ordered WSe₁.₂₅Te₀.₇₅ (Cm), +2.4% [010] uniaxial strain; r2SCAN+D3(BJ); electron band mass 0.52 mₑ
C₄H₆N₄O₃S₂ (P1̄), pressure: 2 GPa; r2SCAN+D3(BJ)-ATM; electron band mass 2.63 mₑ
ZnTe (P6₄22), pressure: 4 GPa; DFT (PBEsol); electron band mass 0.23 mₑ; vs experiment: ZnTe (F-43m) at ambient pressure: electron mass = 0.13 m_e
C₈H₁₄O₄ (P1), pressure: 2 GPa; PBEsol+D3 (remark: doubtful); electron band mass 7.23 mₑ
CBr₃F (Pnma), pressure: 6 GPa; rVV10 (remark: doubtful); electron band mass 1.06 mₑ
ZnInPTe (R3m); r2SCAN meta-GGA; electron band mass 0.09 mₑ
Li₃VO₄ (P2/c); GLLB-SC; electron band mass 4.23 mₑ
SiP₂O₇ (P6₃/m), (0001) in-plane biaxial strain of +1%; DFT (PBEsol); electron band mass 0.54 mₑ
KNaTlPO₄ (I4̄); DFT-LDA; electron band mass 0.78 mₑ
CdAl₄Sb₄Se (R3m); mBEEF; electron band mass 0.15 mₑ
CsRbMgFeH₆ (P3m1); HSE06 hybrid DFT (remark: doubtful); electron band mass 0.51 mₑ
BeHg₃S₄ (P4̄3m), +2.4% (001) biaxial strain, out-of-plane dimension fixed; HSE06 hybrid DFT; electron band mass 0.13 mₑ